trigonal W$_{3}$MoS$_{7}$Se in P3m1; PBE+D3(BJ); formation energy from the elements: -0.92 eV atom⁻¹
B-tantala, +1.2% (001) biaxial strain; SevenNet-0 (machine-learned potential); mean atomic volume: 12.6 Å3/atom [experiment: unstrained Ta2O5 (Pmmm): volume = 12.73 Å³/atom (diffraction)]
tetragonal Sc$_{5}$GaN$_{6}$ in P4/mmm; PET-OMat-S+D3(BJ) (machine-learned potential); lowest zone-center optical phonon frequency (negative if imaginary): -42.78 cm⁻¹
γ-germanium(IV) nitride; PBE (remark: doubtful); orientationally averaged effective hole mass (harmonic average): 0.959 mₑ
Cu in Fm-3m; EAM (force field); energy with respect to the hexagonal close-packed structure: -7.92 meV atom⁻¹
SnI$_{2}$ (tin diiodide), sheet, constrained to the PbI$_{2}$ lattice; HSE06; electron affinity χ: 3.96 eV
trigonal MgZnO$_{2}$ in P3m1, P = 10 GPa; LDA; mean electronic dielectric constant ε$_{∞}$: 3.712; mean long-wavelength refractive index: 1.927
zinc-blende lithium chloride; r2SCAN+D4; energy relative to the I4/mmm phase: -57.26 meV atom⁻¹